Compound & Symmetry & Case & Theory & Remark & Result & measured \\
\hline
VTi3Si3Ge & Pm & - & DFT-PBE & - & electronic DOS in a window of about ±0.2 eV centered on the Fermi energy 0.626 states/eV per atom & - \\
TbGaAs & P-6m2, hexagonal & - & DFT-PBEsol & - & average electron speed at the Fermi level 0.925 10⁵ m/s; spin polarization near EF -85.17 %; highest spin magnetic moment among all atomic sites 5.645 μB & - \\
InAl5N6 & P3m1, trigonal & -2.4% biaxial strain in the (0001) plane & DFT (LDA) & - & calculated energy gap 1.34 eV & - \\
Mg4N & Pm-3m & - & PBE+D2 & - & electronic DOS in a window of about ±0.2 eV centered on the Fermi energy 0.362 states/eV per atom; Hill-averaged shear modulus GH 51.23 GPa; E_VRH 125.7 GPa; C11 126.2 GPa; C12 52.00 GPa; C44 63.62 GPa & - \\
Sc2GaAlO6 & R3 & - & DFT (r2SCAN) & - & bulk modulus 196 GPa & - \\
Ti & P6/mmm, hexagonal & - & DFT-PBE & - & atomic volume 17.2 Å³ per atom & Ti (P63/mmc): volume 17.66 Å³/atom (diffraction) \\
FeAuNi2 & Pmma, orthorhombic & - & EAM (force field) & - & Hill-averaged shear modulus GH 36.18 GPa; E_VRH 99.32 GPa; ν (Hill average) 0.373; polycrystalline longitudinal sound velocity 3.828 km s⁻¹; transverse sound velocity vt of the polycrystalline aggregate 1.724 km s⁻¹; Debye temperature from elastic constants 248.6 K & - \\
Ge6Sn2Se7Te & Pm, monoclinic & - & rev-vdW-DF2 & doubtful: it includes the strain energy of another functional's geometry & ΔHf -0.28 eV/atom & - \\
wurtzite AlAs & P63mc, hexagonal & on the lattice of GaAs & PBE+D3(BJ) & without LO-TO splitting & highest optical phonon frequency at Γ 357 cm⁻¹ & unstrained AlAs (zinc blende, F-43m): highest zone-centre phonon 363 cm⁻¹ (Raman) \\
ordered Mg0.375Zn0.625O & Pm, monoclinic & -1% biaxial strain in the (001) plane & WC & - & strain energy Es 0.771 meV per atom; average in-plane stress (tensile positive) -1.005 GPa & - \\
TiAu2 & I4/mmm, tetragonal & - & DFT (r2SCAN) & - & atomic volume 16.9 Å³ per atom & volume 16.74 Å³/atom (diffraction) \\
Ru5Ni3Ge4 & Pmm2 & - & DFT-PBEsol & - & atomic volume 13.1 Å³ per atom & - \\
Ta2Nb2V3N7 & C2/m, monoclinic & +2.4% biaxial strain in the (001) plane & DFT (r2SCAN) & - & a-axis lattice constant 13.53 Å; cell length b 3.111 Å; cell length c 7.403 Å; density ρ 9.263 g/cm^3; mean NN distance 2.081 Å; d_min(N–first shell) 1.993 Å & - \\
Sr2ZrSnO6 & P4mm, tetragonal & - & SevenNet-0 (machine-learned potential) & - & C44 27.43 GPa; ν (Hill average) 0.323; polycrystalline longitudinal sound velocity 6.198 km s⁻¹; transverse sound velocity vt of the polycrystalline aggregate 3.168 km s⁻¹; Debye temperature from elastic constants 434.3 K & - \\
TiSnSSe3 & - & two-dimensional structure, +2% uniaxial strain along a shortest lattice vector & DFT (r2SCAN) & - & electronic DOS in a window of about ±0.2 eV centered on the Fermi energy 0.182 states/eV per atom; strain energy Es 2.277 meV per atom; σ2D (uniaxial, tensile positive) 1.032 N/m & - \\
Li2CaGeO4 & I-42m, tetragonal & -1% biaxial strain in the (001) plane & HSE06@PBE & - & calculated minimum direct energy gap 6.239 eV & - \\